Computed values

monoclinic intermetallic WTa2Al8 (C2/m), uniaxial [001] strain of -3% by PET-MAD-S 1.6 (machine-learned potential) → cell volume per atom 15.2 A^3/atom
tetragonal LaPtGeN (P4/nmm) by DFT (PBEsol) → cell volume per atom 17.2 A^3/atom
tetragonal calcium metastannate (P4/mbm) by DFT (PBEsol) → cell volume per atom 12.6 A^3/atom; vs lab value: CaSnO3 (Pm-3m): volume = 10.97 Å³/atom (diffraction)
SrRuO3 (I4/mcm), +2.4% biaxial strain in the (100) plane by PET-OMat-S (machine-learned potential) → cell volume per atom 12.7 A^3/atom; vs lab value: unstrained SrRuO3 (Pnma): volume = 12.08 Å³/atom (diffraction)
orthorhombic BeCu2SiSe4 (Amm2) by DFT (PBEsol) (remark: doubtful: it relaxed to a cell whose proportions differ from the given one's by over 8%) → cell volume per atom 19.5 A^3/atom
monoclinic Ag2HfS2Se (C2/m), uniaxial [010] strain of +2% by r2SCAN meta-GGA → cell volume per atom 22.9 A^3/atom
trigonal strontium titanium vanadium oxide (SrTiV2O8) (P-3m1) by DFT (PBEsol) → cell volume per atom 14.5 A^3/atom
trigonal intermetallic Ba3La6CoCu2 (P-31m) by DFT (PBEsol) → cell volume per atom 36.1 A^3/atom
orthorhombic barium scandium oxide (Ba2Sc2O5) (Pbam) by r2SCAN meta-GGA → cell volume per atom 15.7 A^3/atom
monoclinic hafnium sesquioxide (C2/m), uniaxial [010] strain of +1.5% by r2SCAN meta-GGA → cell volume per atom 12.9 A^3/atom
CrS2 (P-3m1) by rev-vdW-DF2 → cell volume per atom 16.7 A^3/atom
cubic cadmium polonide (F-43m) by r²SCAN+SOC → cell volume per atom 39.0 A^3/atom; vs lab value: volume = 37.01 Å³/atom (diffraction)
monoclinic francium yttrium lutetium sulfide (Fr3YLu2S6) (C2/m), P = 4 GPa by HSE06 hybrid DFT → cell volume per atom 27.0 A^3/atom
orthorhombic scandium indium telluride (ScInTe3) (Cmc21) by MACE-MPA-0+D3(BJ) (machine-learned potential) → cell volume per atom 32.1 A^3/atom
Zr2ZnN (Cmcm) by r2SCAN meta-GGA → cell volume per atom 15.6 A^3/atom
orthorhombic intermetallic IrRu5 (Cmmm) by DFT (PBEsol) → cell volume per atom 13.5 A^3/atom
B2 lead monoselenide, P = 4 GPa by HSE06 hybrid DFT → cell volume per atom 24.7 A^3/atom; vs lab value: PbSe (Fm-3m) at ambient pressure: volume = 28.71 Å³/atom (diffraction)
monoclinic intermetallic TaMo2W3Al2 (C2) by r2SCAN meta-GGA → cell volume per atom 15.6 A^3/atom
trigonal yttrium zirconium phosphide (Y2ZrP3) (P-3m1) by mBEEF → cell volume per atom 21.2 A^3/atom
tetragonal intermetallic CoPt2Fe (P4/mmm) by WC → cell volume per atom 13.3 A^3/atom
triclinic Li4MnVP3O12 (P1) by PET-OMat-S (machine-learned potential) → cell volume per atom 11.6 A^3/atom
orthorhombic intermetallic Ti5Co6Ni (Immm), P = 3 GPa by EAM (force field) (remark: doubtful: it relaxed to a cell whose proportions differ from the given one's by over 8%) → cell volume per atom 13.4 A^3/atom
cubic intermetallic Cu7Cd (Fm-3m) by optB88-vdW → cell volume per atom 13.0 A^3/atom
Ti3Fe2Pd (P4/mmm), +1% biaxial strain in the (001) plane by EAM (force field) → cell volume per atom 15.0 A^3/atom